Within LDA, CaSnF$_{2}$I$_{2}$ (P4mm) is found to have a volume of 23.2 Å³ per atom.

Within LDA, BaSrCl$_{4}$ (Pmmn) (SL with (m, n) = (2, 2)) is found to have a volume of 28.4 Å³ per atom.

Within PBE, Hf$_{2}$CoP (P2$_{1}$/m) is found to have a volume of 16.2 Å³ per atom.

Ti$_{4}$Si$_{3}$Ge (Pmmm) was studied in PBE, where its volume equals 15.0 Å³ per atom.

ScLuO$_{3}$ (P3m1) was studied in MACE-MPA-0 (machine-learned potential), where its volume equals 12.0 Å³ per atom.

HfTiNbN3 (P3m1) was studied in AM05, where its volume equals 10.5 Å³ per atom.

ZrNbHfCN$_{2}$ (P4/mmm) (SL with (m, n) = (1, 1)) was studied in PBE, where its volume equals 11.8 Å³ per atom.

Within LDA, K$_{2}$SnGeSb$_{2}$ (P3m1) (SL with (m, n) = (1, 1)) is found to have a volume of 32.4 Å³ per atom.

Ba$_{3}$SrBiSb (Pmmm) (SL with (m, n) = (2, 2)) was studied in MACE-MPA-0 (machine-learned potential), where its volume equals 43.2 Å³ per atom.

Zn$_{2}$SSe (P3m1) was studied in LDA, where its volume equals 19.9 Å³ per atom.

Within PBEsol, CdHgZn2S2Se2 (P3m1) (1 + 1 superlattice) is found to have a volume of 23.7 Å³ per atom.

Within LDA, KTlPb$_{2}$I$_{6}$ (C2/m) (SL with (m, n) = (2, 2)) is found to have a volume of 38.3 Å³ per atom.

Hf$_{2}$ZrTiO$_{8}$ (P$\bar{4}$m2) (SL with (m, n) = (1, 1)) was studied in PBEsol, where its volume equals 10.6 Å³ per atom.

Within EAM (force field), TaMoW6 (R-3m) (1 + 1 superlattice) is found to have a volume of 16.1 Å³ per atom.

Measurements on Ti (P63/mmc) find a volume of 17.66 Å³/atom (diffraction). Ti (Fm-3m) was studied in EAM (force field), where its volume equals 17.8 Å³ per atom.

Within PBEsol, InAlO3 (Cm) is found to have a volume of 11.4 Å³ per atom.

GaAlAsP (Pm) (SL with (m, n) = (3, 3)) was studied in PBEsol, where its volume equals 21.5 Å³ per atom.

In$_{2}$AlGaN$_{2}$As$_{2}$ (Pmm2) (SL with (m, n) = (1, 1)) was studied in BLYP, where its volume equals 20.5 Å³ per atom.

Within MACE-MPA-0+D3(BJ) (machine-learned potential), CsRbO$_{2}$ (Pmmm) (SL with (m, n) = (2, 2)) is found to have a volume of 24.8 Å³ per atom.

Within PBE, CsKSn$_{2}$I$_{6}$ (P4/mmm) (SL with (m, n) = (2, 2)) is found to have a volume of 49.7 Å³ per atom.

As measured, CaTe (Fm-3m) has a volume of 31.93 Å³/atom (diffraction). B1 CaTe was studied in PBEsol, where its volume equals 31.2 Å³ per atom.

Experimentally, MoO3 (Pnma) has a volume of 12.68 Å³/atom (diffraction). Within revPBE, MoO$_{3}$ (Pm$\bar{3}$m) is found to have a volume of 14.1 Å³ per atom.

Sn$_{2}$SiGeC$_{4}$ (P3m1) (SL with (m, n) = (2, 2)) was studied in PBE, where its volume equals 13.8 Å³ per atom.

Within PBE, GaBIn$_{2}$P$_{4}$ (P$\bar{4}$m2) (SL with (m, n) = (2, 2)) is found to have a volume of 20.8 Å³ per atom.

HfZrSSeTe2 (P3m1) (1 + 1 superlattice) was studied in PBE+D3(BJ), where its volume equals 25.9 Å³ per atom.

CdHgSe$_{2}$ (P3m1) (SL with (m, n) = (4, 4)) was studied in optB88-vdW, where its volume equals 29.4 Å³ per atom.

Within PBE, TiRuRhCo (Pmmm) is found to have a volume of 13.4 Å³ per atom.

Li$_{2}$CuAgF$_{4}$ (P$\bar{3}$m1) (SL with (m, n) = (2, 2)) was studied in PBE, where its volume equals 10.8 Å³ per atom.

AlGaAs2 (P3m1) (2 + 2 superlattice) was studied in SevenNet-0+D3(BJ) (machine-learned potential), where its volume equals 22.9 Å³ per atom.

Within PBEsol, SrGaSi (Pmna) (SL with (m, n) = (2, 2)) is found to have a volume of 23.3 Å³ per atom.

YGaSc$_{4}$N$_{6}$ (P2/m) (SL with (m, n) = (1, 1)) was studied in PBE, where its volume equals 11.8 Å³ per atom.

NaLiMgGeO4 (Cm) (1 + 1 superlattice) was studied in PBEsol, where its volume equals 9.8 Å³ per atom.